Computed values

| Compound | Symmetry | Case | experiment | Functional | Result |
|---|---|---|---|---|---|
| IrMn | P4/mmm | - | volume = 13.53 Å³/atom (diffraction) | PBEsol | volume 12.7 Å^3/atom |
| orthorhombic Zr2TiO6 | #71 | at 4 GPa | - | PBEsol | length of lattice vector a 3.522 Å; unit cell dimension b 4.953 Å; c-axis lattice parameter 10.44 Å; D_calc 5.952 g/cc; nearest-neighbor distance averaged over all atoms 2.104 Å; mean Ti-site bond distance (CN = 8) 2.099 Å |